Computed values

formula, space group, system, lab value, method, remark, result
rutile MgF2, -, -, "shear modulus = 53.9 GPa, Young's modulus = 137 GPa, Poisson's ratio = 0.269, C11 = 137 GPa (tetragonal, single crystal, 298 K), C12 = 88 GPa (single crystal), C13 = 62 GPa (single crystal)", HSE06+D3, -, isotropic shear modulus 55.4 GPa; isotropic Young's modulus 142 GPa; isotropic Poisson's ratio 0.279; elastic constant C11 145 GPa; elastic constant C12 97.7 GPa; elastic constant C13 66.6 GPa
tetragonal Fe2As, "P4/nmm, No. 129", -, volume = 13.10 Å³/atom (diffraction), r²SCAN, -, volume 14.0 Å³ per atom
cubic YbAs, "Fm-3m, No. 225", -, -, vdW-DF2, -, net moment 0.00 μB per atom
orthorhombic Bi6Cu3S10I, "Pnma, No. 62", based on the r2SCAN crystal structure, -, HSE06 with spin-orbit coupling, -, theoretical least direct gap 0.98 eV
xenotime YPO4, -, -, "highest zone-centre phonon = 1056 cm⁻¹ (295 K, micro-Raman)", DFT-LDA, without LO-TO splitting, top optical phonon 1062 cm⁻¹
cubic Tl2O3, "Ia-3, No. 206", -, "a = 10.543 Å (avicennite, diffraction)", r²SCAN, -, lattice constant a 10.604 Å
orthorhombic Mo2BC, "Cmcm, No. 63", -, Young's modulus = 460 GPa (orthorhombic), rev-vdW-DF2, -, isotropic shear modulus 189 GPa; isotropic Young's modulus 474 GPa; isotropic Poisson's ratio 0.257; elastic constant C11 537 GPa; elastic constant C12 210 GPa; elastic constant C13 223 GPa
cubic ZrO2, "Fm-3m, No. 225", -, zone-centre TO phonon = 354 cm⁻¹ (fluorite), optB88-vdW, -, TO phonon at Γ 238 cm⁻¹
monoclinic KYbW2O8, "C2/c, No. 15", -, -, MS2, -, lattice constant a 10.633 Å; lattice constant b 10.286 Å; lattice constant c 7.478 Å; cell angle β 130.80 degrees
alpha-ThC2, "C2/c, No. 15", -, "a = 6.691, b = 4.231, c = 6.744 Å (monoclinic C2/c, powder, on the paper's own axes)", r²SCAN+D4, -, lattice constant a 6.713 Å; lattice constant b 4.244 Å; lattice constant c 6.728 Å; cell angle β 103.58 degrees
rhombohedral TlBiS2, "R-3m, No. 166", -, "volume = 26.59 Å³/atom (295 K, diffraction)", revPBE, -, volume 28.9 Å³ per atom
orthorhombic La3LuSe6, "Pnnm, No. 58", geometry: r2SCAN-rVV10, "band gap = 1.26 eV (powder, diffuse reflectance)", G0W0@HSE06, -, theoretical least direct gap 1.40 eV
LiCrGe2O6 pyroxene, -, -, -, r²SCAN, -, elastic constant C33 172 GPa; elastic constant C44 62.8 GPa; elastic constant C66 72.6 GPa
hexagonal CeCo3B2, "P6/mmm, No. 191", -, -, revPBE+D3, -, energy of formation -0.54 eV per atom
sigma-Ta2Al, -, -, -, B3LYP, -, volume 17.4 Å³ per atom
C14 NbMn2, -, -, "formation enthalpy = -45.04 kJ/mol (C14 Laves, MgZn2-type, 298 K, drop isoperibolic calorimetry in Ni bath)", vdW-DF3-opt2, -, energy of formation -0.19 eV per atom
chalcopyrite CuInS2, I-42d, -, "a = 5.527, c = 11.149 Å (powder X-ray diffraction)", AM05, -, lattice constant a 5.498 Å; lattice constant c 11.056 Å
zinc-blende ZnS, -, -, "formation enthalpy = -202.92 kJ/mol (sphalerite, 298.15 K)", r²SCANh, -, energy of formation -1.03 eV per atom
1T-TiS2, -, -, -, HSE, -, theoretical least direct gap 1.17 eV
NbCo3, P63mc, -, -, revPBE+D3, -, spin moment of Nb 0.22 μB; spin moment of Co 1.40 μB
Be3Al2Si6O18 beryl, -, -, -, r²SCAN+D3, -, electronic permittivity 2.42
rhombohedral BiFeO3, -, -, volume = 12.48 Å³/atom (diffraction), HSE06+D3, -, volume 12.1 Å³ per atom
chalcopyrite AgGaS2, -, -, highest zone-centre phonon = 368 cm⁻¹ (a transverse E mode), "PBEsol, harmonic, on the crystal relaxed again in that", without LO-TO splitting, top optical phonon 351 cm⁻¹
KI, Fm-3m, -, "bulk modulus = 11.7 GPa (rocksalt, 293 K)", revPBE, -, bulk modulus 8 GPa
cubic Ba2CoWO6, "Fm-3m, No. 225", -, -, RPBE, -, energy of formation -2.13 eV per atom
antiferroelectric orthorhombic NaNbO3, "Pbcm, No. 57", -, "formation enthalpy = -1287 kJ/mol, or -2.668 eV/atom (orthorhombic, 298 K)", BEEF-vdW, -, energy of formation -2.51 eV per atom
orthorhombic PbB4O7, "Pmn21, No. 31", -, "a = 10.86, b = 4.463, c = 4.251 Å (293 K, diffraction, on the paper's own axes)", revPBE+D3, -, lattice constant a 10.875 Å; lattice constant b 4.475 Å; lattice constant c 4.268 Å
orthorhombic TiOCl, "Pmmn, No. 59", -, -, r²SCAN, -, spin moment of Ti 0.65 μB
tetragonal La5Si3, "I4/mcm, No. 140", -, -, BLYP, -, spin moment of La 0.00 μB
rhombohedral ReCl3, "R-3m, No. 166", -, volume = 26.13 Å³/atom (diffraction), revPBE, it relaxed far from the starting structure, volume 39.6 Å³ per atom
211 MAX phase Nb2AlC, -, -, -, PBE+D3, -, energy of formation -0.54 eV per atom
L21 Pd2ZrIn, -, -, -, "PET-OMATPES (a learned potential that was trained on r²SCAN), at its own relaxed structure and not DFT's", -, volume 17.9 Å³ per atom